| Formula | Symmetry | Theory | Volume [Å^3/atom] | experiment |
|---|---|---|---|---|
| orthorhombic Zn3Rb2O4 | Ibam | r²SCAN+rVV10 | 15.3 | - |
| delta-Al3Ni2 | P-3m1 | r2SCAN | 13.5 | - |
| tetragonal Ni2SrAs2 | I4/mmm | r2SCAN | 18.2 | - |
| rhombohedral Ag3Se4Cl | R3m | r²SCAN+rVV10 | 26.6 | - |
| rhombohedral BiKF6 | R-3m | r2SCAN | 16.3 | BiKF6 (P-4c2): volume = 17.33 Å³/atom (diffraction) |
| K3W2Mo4As6 | I4/mmm | r2SCAN | 22.3 | - |
| CsSrH3 | Pm-3m | r²SCAN+rVV10 | 22.5 | - |
| YCu2 | P6/mmm | PBE | 18.6 | YCu2 (Imma): volume = 18.07 Å³/atom (diffraction) |
| hexagonal Ta3K2Se6 | P-62m | PBE | 24.7 | - |
| triclinic Fe2NaO4 | P-1 | r²SCAN+U | 11.9 | - |
| cubic NaSbF6 | Fm-3m | r2SCAN | 18.1 | volume = 17.13 Å³/atom (diffraction) |
| cubic La2P | Fm-3m | r²SCAN+rVV10 | 28.8 | - |
| tetragonal Be4LaCsN4 | P4/mbm | r²SCAN+rVV10 | 13.7 | - |
| trigonal Nb10Ge7 | P-31m | r2SCAN | 16.7 | - |
| tetragonal Zn2GeS4 | I-4 | r²SCAN+rVV10 | 20.3 | - |
| tetragonal TaLaO4 | I41/a | r2SCAN | 14.1 | TaLaO4 (Cmc21): volume = 13.72 Å³/atom (diffraction) |
| orthorhombic ReP2 | Pnnm | r2SCAN | 15.2 | - |
| triclinic RhSbF8 | P-1 | r²SCAN+rVV10 | 13.5 | - |
| orthorhombic BiO4N | Pcca | r²SCAN+rVV10 | 12.2 | - |
| trigonal Pt2PbO6 | P-31m | r²SCAN+rVV10 | 12.6 | - |
| rock-salt HfN | Fm-3m | r2SCAN | 11.6 | volume = 11.53 Å³/atom (diffraction) |
| orthorhombic Bi2Np | Cmce | r2SCAN | 31.6 | - |
| monoclinic HfIn2Rb2O6 | C2/m | r2SCAN | 16.6 | - |
| tetragonal Ir2NaB2 | I4/mmm | r2SCAN | 15.6 | - |
| hexagonal SnIrTb | P-62m | r2SCAN | 21.1 | - |
| LuOsGa3 | Pm-3m | r2SCAN | 16.9 | - |
| trigonal Pb2Zr2B | P-3m1 | r2SCAN | 22.4 | - |
| trigonal TbNa3Cl6 | P-31c | r2SCAN | 25.5 | - |
| trigonal CdCsPO4 | P31c | r²SCAN+rVV10 | 17.8 | CdCsPO4 (P21): volume = 17.27 Å³/atom (100 K, diffraction) |
| AmO | Fm-3m | r2SCAN | 16.0 | - |
| trigonal IrLaLi2H8 | P-3 | r2SCAN | 9.4 | - |
| α-NaAsF6 | - | r2SCAN | 13.7 | - |